{"compound": "ordered Sr0.5Ca0.5O2", "space_group": "No. 12", "method": "r2SCAN", "formation enthalpy [eV/atom]": -2.1}
{"compound": "MgIn2S4", "space_group": "No. 227", "method": "r2SCAN+rVV10", "maximum directional lattice thermal conductivity at 300 K from the Boltzmann transport equation with r2SCAN [W/m-K]": 7.02, "phonon thermal conductivity at 50 nm grain size normalized to the bulk value (r2SCAN with dispersion, 300 K) [%]": 35.9}
{"compound": "Sc8As4S3", "space_group": "No. 12", "method": "linear response in r2SCAN", "r2SCAN electron-phonon coupling strength": 0.31}
{"compound": "Cu2ZnGeTe2S2", "space_group": "No. 18", "method": "r2SCAN+rVV10 with independent particles and HSE06's gap, at long wavelengths", "zero-frequency birefringence at the independent-particle level": 0.310, "zero-frequency IPA refractive index n(0)": 3.19}
{"compound": "Zr4AlGe", "space_group": "No. 97", "method": "r2SCAN", "clean-limit London penetration depth (r2SCAN, with any spin-orbit correction) [nm]": 72, "intrinsic coherence length ξ0 (r²SCAN, SOC-corrected where applicable) [nm]": 1240, "product λ⟨ω²⟩ of EPC constant and mean square phonon frequency in r2SCAN, with any SOC correction [meV²]": 151, "logarithmic average phonon frequency ω_log in r2SCAN, including any spin-orbit correction [meV]": 17.4, "clean-limit depairing current density [MA/cm²]": 1.59}
{"compound": "NbVInC", "space_group": "No. 164", "system": "wavelength: 633, thickness: 10", "method": "PBEsol, from the optical spectrum", "free-carrier plasma frequency ωp [eV]": 3.37}
{"compound": "bixbyite In2O3", "space_group": "No. 206", "method": "r2SCAN", "remark": "without LO-TO splitting", "highest phonon wavenumber at q = 0 (without LO–TO splitting) [1/cm]": 620, "experiment": "highest zone-centre phonon 636 cm⁻¹ (at 10 K, by Raman spectroscopy, on a single crystal)"}
{"compound": "quadruple perovskite LaCu3Fe4O12", "method": "Meep, on r2SCAN", "wire grid polarizer contrast ratio at 193 nm [dB]": 12.4, "wire-grid transmittance T at λ = 193 nm [%]": 37}
{"compound": "Mn2VO5", "space_group": "C2/c", "system": "gap: HSE06, wavelength: 193, period: 100, width: 30, height: 300", "method": "r2SCAN with the gap of HSE06, with independent particles", "film refractive index at 193 nm": 2.01, "Im(ñ) of the film at 193 nm": 1.13}
{"compound": "PbGe2O6", "space_group": "No. 136", "method": "HSE06", "calculated VBM–CBM gap [eV]": 1.9}
{"compound": "Cu2BeGeTe4", "space_group": "No. 82", "system": "(110) face", "method": "r2SCAN", "remark": "may be polar", "γ_surf [J m⁻²]": 0.5}
{"compound": "TbCrTeO6", "space_group": "No. 163", "system": "(10-12) face", "method": "r2SCAN+U", "γ_surf [J m⁻²]": 1.3}